DFT results

Ga4SiGe3O14 in R-3m / SevenNet-0 (machine-learned potential) / average volume per atom: 9.8 Å³ per atom
Ar in Pm-3n / r²SCAN+D3(BJ) / average volume per atom: 39.6 Å³ per atom
ScIrGa2 in Cmcm, -3% strain applied along the [010] axis / PET-OMat-S (machine-learned potential) / average volume per atom: 17.0 Å³ per atom
Pt3PdSi2 in Cm / r²SCAN / average volume per atom: 15.4 Å³ per atom
SrFe2SiP in I4mm / r²SCAN / average volume per atom: 16.5 Å³ per atom
fluorite-type LaH2 in Fm-3m / r²SCAN / average volume per atom: 15.2 Å³ per atom; vs observed: volume 15.17 Å³/atom (diffraction)
ZnGe4O9 in C2 / HSE06 / average volume per atom: 11.5 Å³ per atom
Al3Si2N3O4 in I-4m2 / PBEsol / average volume per atom: 8.9 Å³ per atom
SiO2 in P6322, +0.8% uniaxial strain along [0001] / AM05 / average volume per atom: 15.3 Å³ per atom; vs observed: unstrained SiO2 (P3121): volume 12.58 Å³/atom (diffraction)
Mg2CoZn3 in R-3m / r²SCAN+rVV10 / average volume per atom: 14.7 Å³ per atom
BaWO4 in I4_1/amd / PET-MAD-S 1.6 (machine-learned potential) / average volume per atom: 19.3 Å³ per atom
In3Au4Sn in Im-3m / r²SCAN / average volume per atom: 21.1 Å³ per atom